Simulation summary

At the HSE06 level, HgReF6 (R-3) shows a total magnetic moment per atom of 0.12 μ_B/atom. According to SCAN, ZrTa2Fe3 (P4/mmm) (ε_biax = +1.2% in the (001) plane) has a total magnetic moment per atom of 0.38 μ_B/atom. At the rev-vdW-DF2 level, Mo3VSe3Te5 (P3m1) (at a pressure of 3 GPa) shows a total magnetic moment per atom of 0.07 μ_B/atom. According to r2SCAN, Cs2CrClBr5 (I4mm) (ferromagnetic order) has a total magnetic moment per atom of 0.23 μ_B/atom. At the PBEsol level, MoCo4Pt (F-43m) shows a total magnetic moment per atom of 0.47 μ_B/atom. According to LDA, WCoFe6 (Fmmm) has a total magnetic moment per atom of 0.00 μ_B/atom. According to PBEsol, Cu2MnGeS2Te2 (C2) has a total magnetic moment per atom of 0.59 μ_B/atom. At the BEEF-vdW level, MoCrPt6 (P4/mmm) (ε_biax = +1% in the (100) plane) shows a total magnetic moment per atom of 0.55 μ_B/atom. At the LDA+U level, Ca2CrO3I (P4/nmm) shows a total magnetic moment per atom of 0.43 μ_B/atom. At the r2SCAN level, L12 ErPt3 shows a total magnetic moment per atom of 0.76 μ_B/atom. According to optPBE-vdW, MnCoAs3 (Cmmm) has a total magnetic moment per atom of 0.58 μ_B/atom. At the HSE06 level, UCuSn (P63/mmc) (+3% biaxial strain in the (0001) plane) shows a total magnetic moment per atom of 0.96 μ_B/atom. According to PBEsol, Ru7Al2 (P-3m1) has a total magnetic moment per atom of 0.17 μ_B/atom. At the PBEsol level, Sc4MoIr3 (I4/mmm) (remark: doubtful) shows a total magnetic moment per atom of 0.09 μ_B/atom. According to r2SCAN, HfTi2Cr2N5 (R3m) (ε_biax = -1.2% in the (10-10) plane) has a total magnetic moment per atom of 0.45 μ_B/atom. At the PBEsol level, FeNi (P4/mmm) (in the FePt lattice) shows a total magnetic moment per atom of 1.75 μ_B/atom. Experimentally, unstrained FeNi (alloy, Fm-3m) has a saturation moment per atom of 1.64 μB (magnetic induction).